- C15 LaOs2 [Fd-3m], (331) surface: r²SCAN surface energy per unit area 1.62 J/m^2
- AuInSe<sub>2</sub> (gold indium selenide) [I-42m]: HSEsol atomic volume 28.0 Å³ per atom
- Ba3Zr2S7 [I4/mmm]: HSE06 computed bandgap energy 1.27 eV [experiment: Ba3Zr2S7 (P42/mnm): band gap = 1.28 eV (single crystal, 295 K, photoluminescence peak)]
- Fe-Ir compound Fe<sub>3</sub>Ir<sub>4</sub> [I4/mmm], (105) facet: r²SCAN work function φ 4.77 eV